| crystal | space group | case | theory | remark | result | measured |
|---|---|---|---|---|---|---|
| diamond cubic silicon | Fd3̄m | - | DFT-r2SCAN | - | shear modulus (Hill average) 68.21 GPa; Young's modulus (Hill average) 165.6 GPa; elastic constant C11 167.0 GPa; elastic constant C12 61.14 GPa; elastic constant C44 80.82 GPa; Poisson's ratio (Hill average) 0.214 | shear modulus 63.7 GPa (diamond cubic, 300 K, square root of c44(c11-c12)/2 from single-crystal constants), Young's modulus 160 GPa (roughly), C11 165 GPa (diamond, Brillouin scattering of the LA mode), C12 64 GPa (cubic, single crystal, 298 K, adiabatic), C44 79.51 GPa (single crystal, 298 K, pure, ultrasonic), Poisson's ratio 0.22 (298 K) |
| hexagonal lithium iodide | - | (0001) biaxial strain, ε_∥ = -1.2% | DFT-PBE | - | lattice constant a 4.511 Å; lattice constant c 7.502 Å | LiI (P63mc): a = 4.514, c = 7.311 Å (film, X-ray diffraction) |
| LaAu2 | P6/mmm | (10-11) surface, 13.5 Å film | DFT-r2SCAN | - | density of states within about 0.2 eV of the Fermi level 0.791 states/eV per atom | - |
| L12 PdCu3 | Pm-3m | (111) surface, 8.6 Å film | DFT-PBE | - | mean distance to the nearest neighbour 2.597 Å; distance between the film's outermost nuclei 6.452 Å; shortest distance between two atoms 2.582 Å | - |
| TiSnSe4 | C2/m | sheet, 1 layer | DFT-PBEsol | - | density of states within about 0.2 eV of the Fermi level 0.210 states/eV per atom | - |
| rhombohedral PbSiGe₂(112̄0) surface | R3m | 4.2 Å thin film | DFT-PBEsol | - | mean distance to the nearest neighbour 2.471 Å; distance between the film's outermost nuclei 3.074 Å; shortest distance between two atoms 2.379 Å | - |
| alpha-lead fluoride | Pnma | - | DFT-r2SCAN | - | lattice constant a 6.408 Å; lattice constant b 3.879 Å; lattice constant c 7.665 Å; density 8.548 g/cm³; mean distance to the nearest neighbour 2.441 Å; shortest distance between two atoms 2.436 Å | a = 6.427, b = 3.891, c = 7.636 Å (diffraction, on the paper's own axes), density 8.24 g/cm³ (α, orthorhombic) |
| cubic ordered Sn₀.₃₇₅Si₀.₁₂₅Ge₀.₅ | P4̄3m | neutral Cu interstitial, supercell size: 32 atoms, reference: pure elements | DFT (LDA) | doubtful: it includes the strain energy of another functional's geometry | formation energy 1.29 eV | - |
| InBiTaSbO8 | Cm | - | HSE06@PBE | - | calculated band gap 3.46 eV | - |
| t-zirconia | - | Ta at the Zr position, with 12.5% tantalum | DFT-PBE | - | calculated widest gap near the Fermi level 3.820 eV; calculated gap between filled and empty levels 0.000 eV | undoped ZrO2 (tetragonal, P42/nmc): band gap 5.8 eV |
| TiWBSe | P-6m2 | Cl substituting for Se (next to 6 W), 1 in 8 | DFT-PBEsol | - | density of states within about 0.4 eV of the Fermi level 0.433 states/eV per atom | - |
| monoclinic Ti₂Sn₂S₇Se | Cm | 2D sheet, 1 monolayer | PBE+D3(BJ) | - | mean distance to the nearest neighbour 2.471 Å; height between the outermost atoms 3.051 Å; lattice constant a 6.278 Å; lattice constant b 7.028 Å | - |
| monoclinic ordered W₀.₅Mo₀.₅Te₂ | Cm | 2D sheet, 3 ML | PBE+D3(BJ) | - | mean distance to the nearest neighbour 2.719 Å; height between the outermost atoms 17.39 Å; mean spacing of the layers 6.878 Å | - |
| Mg2PtSi | P63/mmc | neutral Mg vacancy, 32-atom cell | DFT (LDA) | - | mean outward shift of the defect site's first shell of neighbours -0.167 Å; largest shift of a host atom 0.559 Å | - |
| Sn3Se2S4 | - | sheet | PBE0@PBE | - | calculated widest gap near the Fermi level 2.701 eV; calculated gap between filled and empty levels 2.701 eV | - |
| hexagonal indium gallium aluminum oxide In₂GaAlO₆ | P6̄m2 | - | HSE06@PBE | - | calculated widest gap near the Fermi level 3.188 eV; calculated gap between filled and empty levels 3.188 eV | - |